First-principles data

Al2Ga2N2PAs (Amm2), 1 + 1 superlattice / PBEsol / R(589 nm): 26.15 % / index of refraction at 589 nm: 3.041 / k (589 nm): 0.379 / k (193 nm): 2.543
L21 MnCo2Al / PBEsol / DOS near E_F (about ±0.4 eV): 0.717 states/eV per atom / spin polarisation of the electronic states near the Fermi level: 68.15 % / largest on-site spin moment: 2.604 μ_B / E_MAE (easy axis > 0): 0.000 meV atom⁻¹ / E_MCA/V (easy axis positive): 0.000 MJ/m³ / local orbital moment on the most magnetic species: 0.015 μ_B
CdZn5Se3S3 (R3), 2 + 2 superlattice / PET-OMAD-S (machine-learned potential) / atomic volume: 22 A^3/atom
tetragonal lanthanum vanadate (I4_1/amd) / HSE06 / calculated electronic band gap: 4.5 eV; vs lab value: LaVO4 (monoclinic monazite, P21/c): band gap 3.5 eV (powder)
VCrPt2 (P4/mmm), 1 + 1 superlattice / MACE-MPA-0 (machine-learned potential) / formation enthalpy: -0.4 eV/atom
Sc4Fe4Si3Ge (Pm) / PBEsol+DMFT / maximum long-time d-shell magnetic moment in the paramagnetic phase: 0.539 μ_B / largest unscreened (instantaneous) d-shell local moment: 1.797 μ_B / mass enhancement m*/m: 1.385
TiSeS (Imma), 1 + 1 superlattice / PBEsol / R(589 nm): 37.50 % / index of refraction at 589 nm: 2.281 / k (589 nm): 1.958 / index of refraction at 193 nm: 0.955 / k (193 nm): 1.620
Sr2AgMg (P2_1/m) / PET-MAD-S 1.6 (machine-learned potential) / formation enthalpy: -0.1 eV/atom
Sc8FeRuCo2 (P2_12_12), 2 + 2 superlattice / PBEsol / formation enthalpy: -0.3 eV/atom
RhBiS (P2_13) / r2SCANh / calculated electronic band gap: 1.1 eV
MoW (P4/nmm), 2 + 2 superlattice / PBEsol+DMFT / maximum long-time d-shell magnetic moment in the paramagnetic phase: 0.039 μ_B / largest unscreened (instantaneous) d-shell local moment: 1.730 μ_B
TaNbGaC (Pm), 1 + 1 superlattice / PBEsol+SOC / DOS near E_F (about ±0.4 eV): 0.339 states/eV per atom
NaLiPbGeBr6 (R3) / HSE06 / calculated electronic band gap: 3.9 eV
Au2Cu (Cmcm) / mBEEF (remark: doubtful: it includes the strain energy of another functional's geometry) / formation enthalpy: -0.1 eV/atom
LaBrClI (P-1), 2 + 2 superlattice / HSE06 / avg. distance from Cl to its 3 NNs: 2.985 angstrom
BiInO3 (P63/mmc) / PBEsol / atomic volume: 15 A^3/atom; vs lab value: BiInO3 (Pna21): volume 13.99 Å³/atom (diffraction)